First-principles data

BEEF-vdW run on CeAl2 in Fd-3m finished: local spin moment on Ce = 0.95 μ_B; vs measured: ordered moment = 0.8 μB (for Ce, approximate amplitude of sinusoidally modulated moment (spin density wave))
HSEsol run on skutterudite Ru4CeSb12 finished: local spin moment on Ce = 1.04 μ_B
BLYP run on CsCeCdSe3 in Cmcm finished: local spin moment on Ce = 1.02 μ_B
r2SCAN+D3 run on alpha-AlCe3 finished: local spin moment on Ce = 0.73 μ_B
rVV10 run on zircon-type VCeO4 finished: local spin moment on Ce = 0.74 μ_B
revPBE+D3 run on CeB4 in P4/mbm finished: local spin moment on Ce = 0.00 μ_B
HSE06 run on Ce7Ni3 in P63mc finished: local spin moment on Ce = 1.08 μ_B
AM05 run on CePO4 in P21/c finished: local spin moment on Ce = 0.94 μ_B
r2SCAN run on alpha-CeC2 finished: local spin moment on Ce = 0.73 μ_B; vs measured: ordered moment = 1.74 μB (for Ce, 5 K, neutron powder diffraction)
r2SCAN+D3 run on CeTl2P2S7 in P21/c (remark: D3 may have made this false) finished: local spin moment on Ce = 0.99 μ_B
vdW-DF2 run on NiCeC2 in Amm2 finished: local spin moment on Ce = 0.91 μ_B; vs measured: ordered moment = 0.25 μB (orthorhombic NiCeC2 type, for Ce, neutron diffraction)
PBE run on Ce15B8N25 in R-3c finished: local spin moment on Ce = 0.33 μ_B